First-principles data

In2Sn2Te5 in Cm, no. 8
functional: DFT-PBEsol
V/N: 30.9 Å³ per atom

Sc2AlN3 in Immm
functional: BEEF-vdW
V/N: 10.6 Å³ per atom

Al3CuNiIr in P4mm, no. 99
functional: DFT (r2SCAN)
V/N: 12.7 Å³ per atom

Ni5CoPtFe in P4/mmm, no. 123
functional: r2SCAN+rVV10
V/N: 11.3 Å³ per atom

L12 Rh3V, uniaxial [001] strain of +2.4%
functional: HISS
V/N: 13.2 Å³ per atom
lab value: unstrained Rh3V (Pm-3m): volume = 13.55 Å³/atom (diffraction)

SiSn in P3m1, no. 156, biaxial ε∥ = +1.2%, (10-10) plane
functional: GFN1-xTB (tight binding)
V/N: 27.3 Å³ per atom

Mo2NbTa in Pm, no. 6
functional: DFT (LDA)
V/N: 16.1 Å³ per atom

LaF2Cl in R-3m, no. 166
functional: r2SCAN+D3(BJ)
V/N: 18.8 Å³ per atom